In3BP4 (Amm2) was studied in DFT-HSE06, where its volume equals 21.7 Å³ per atom. As measured, Pd2Si (P-62m) has a volume of 13.94 Å³/atom (diffraction). palladium silicide (Pd2Si) (P63/mmc, #194) was studied in DFT-PBEsol, where its volume equals 13.9 Å³ per atom. SnY4S7 (P-3m1, #164) was studied in DFT-HSE06, where its computed band gap equals 2.07 eV. Within HSE06+D3(BJ), HfSnSe2Te2 (Cm) is found to have a density of states within about 0.2 eV of the Fermi level of 0.173 states/eV per atom. CaAu5Si2 (Immm) (+1% uniaxial strain along [010], other dimensions held) was studied in r2SCAN+SOC, where its density of states within about 0.2 eV of the Fermi level equals 0.303 states/eV per atom. Si3Ge7 (I-4m2) was studied in r2SCAN+rVV10 (remark: doubtful: it includes the strain energy of another functional's geometry), where its formation energy equals 0.01 eV per atom. carbon dioxide-III (Cmce, #64) (at 4 GPa) was studied in PBEsol+D3(BJ), where its computed band gap equals 6.71 eV. Within EAM (force field), MoPd5 (P-62m, #189) is found to have a shear modulus (Hill average) of 37.79 GPa, a Young's modulus (Hill average) of 105.3 GPa, an elastic constant C11 of 218.7 GPa, an elastic constant C12 of 148.5 GPa, an elastic constant C13 of 115.6 GPa and an elastic constant C33 of 279.1 GPa. Within HSE06+D3, Ge2H4O2SSe (Pc) (at 4 GPa) is found to have a lattice constant a of 5.489 Å, a lattice constant b of 5.894 Å, a lattice constant c of 8.283 Å, a density of 3.840 g/cm³, a mean distance to the nearest neighbour of 1.597 Å and a shortest distance from H to its first shell of neighbours of 1.502 Å. carbon disulfide (CS2) (Cmce, #64) was studied in r2SCAN+rVV10, where its volume equals 25.1 Å³ per atom. Within DFT-PBEsol, MnGe4S5 (I4, #79) (spins alternating (110) planes) is found to have a density of 4.514 g/cm³ and a mean distance to the nearest neighbour of 2.537 Å. Within PBEsol+DMFT, VSn4S10 (P-3m1, #164) is found to have a largest lasting moment of a d shell in the paramagnet of 1.195 μB, a largest instantaneous moment of a d shell of 1.990 μB and a mass enhancement of the quasiparticles of 2.131. When AuGa (Pnma) is measured, a = 6.267, b = 3.421, c = 6.397 Å (diffraction, on the paper's own axes). Within DFT-r2SCAN, AuGa (Pnma) is found to have a density of 12.49 g/cm³, a mean distance to the nearest neighbour of 2.599 Å, a lattice constant a of 6.070 Å, a lattice constant b of 3.679 Å, a lattice constant c of 6.351 Å and a mean distance from the Ga site to its first shell of neighbours of 2.718 Å. anticotunnite magnesium germanide was studied in DFT (LDA), where its density of states within about 0.4 eV of the Fermi level equals 0.204 states/eV per atom. Within WC, CsRb2RhO4 (I-4m2) (-3% uniaxial strain along [001]) is found to have a density of states within about 0.2 eV of the Fermi level of 0.554 states/eV per atom, a spin polarisation near the Fermi level of 99.23 % and a largest spin moment on one atom of 0.893 μB. BaTiSe3 (P63/mmc) (+1% uniaxial strain along [0001]) was studied in PET-OMAD-S (machine-learned potential), where its energy relative to the unstrained cell equals 0.658 meV/atom and its uniaxial stress, positive in tension equals 0.847 GPa. A15 Cr3Ru was studied in DFT-HSE06, where its bulk modulus equals 292 GPa. RbYIn2Br6 (R3, #146) (on the lattice of RbYIn2Cl6) was studied in DFT-HSE06, where its computed smallest direct gap equals 3.737 eV and its hole mass (harmonic mean over directions) equals 1.049 m_e. Within DFT-PBEsol, Mn8C (Fm-3m) (remark: doubtful) is found to have a formation energy of -0.06 eV per atom. Hf3Ga2 (P4/mbm, #127) was studied in DFT-r2SCAN, where its volume equals 19.1 Å³ per atom. Fe2Sb3 (R-3c, #167) (+1.5% biaxial strain in the (0001) plane) was studied in r2SCAN+rVV10, where its density of states within about 0.2 eV of the Fermi level equals 0.665 states/eV per atom, its spin polarisation near the Fermi level equals -28.35 % and its largest spin moment on one atom equals 2.532 μB. Within PET-OMat-S (machine-learned potential), Au2Sn3Pb (P42/mcm, #132) is found to have a volume of 27.0 Å³ per atom. Within DFT-HSE06, SrPbMgH6 (P3m1, #156) (on the lattice of BaSrMgH6) is found to have a bulk modulus of 21 GPa. Na2InBiI6 (R3, #146) (-1% biaxial strain in the (0001) plane) was studied in DFT-r2SCAN (remark: doubtful), where its mean electron effective mass equals 0.60 electron masses. Within PET-MAD-S 1.6 (machine-learned potential), CoPt3Al12 (P4/mmm) (-2.25% biaxial strain in the (001) plane, other dimensions held) is found to have an energy relative to the unstrained cell of 15.09 meV/atom and a mean in-plane stress, positive in tension of -8.048 GPa. Within MACE-MPA-0 (machine-learned potential), lithium hexafluorostannate (Li2SnF6) (P321, #150) is found to have a volume of 12.3 Å³ per atom. Within DFT-r2SCAN, ordered RuCo4In2.5Ga0.5 (I4/mmm, #139) is found to have a formation energy of 0.12 eV per atom. Within DFT-HSE06, MgNbFeAl (F-43m, #216) (on the lattice of MgNbRuAl) is found to have a computed band gap of 0.90 eV. Within DFT-r2SCAN, InAu2Al2P5 (C2221, #20) is found to have a density of 5.509 g/cm³, a mean distance to the nearest neighbour of 2.385 Å, a lattice constant a of 5.491 Å, a lattice constant b of 28.73 Å, a lattice constant c of 5.484 Å and a mean distance from the Au site to its 4 nearest neighbours of 2.418 Å. Within HSE12s, CaMg5ZnCu (C2, #5) is found to have a computed band gap of 0.00 eV. Within DFT-PBEsol, SrCd5P4 (P-3m1) is found to have a density of states within about 0.2 eV of the Fermi level of 0.096 states/eV per atom. FePd6Sb (P4/mmm, #123) (+1.5% biaxial strain in the (001) plane) was studied in DFT (LDA), where its density of states within about 0.2 eV of the Fermi level equals 0.826 states/eV per atom, its spin polarisation near the Fermi level equals -41.77 %, its largest spin moment on one atom equals 3.218 μB, its energy relative to the unstrained cell equals 3.692 meV/atom and its mean in-plane stress, positive in tension equals 2.719 GPa.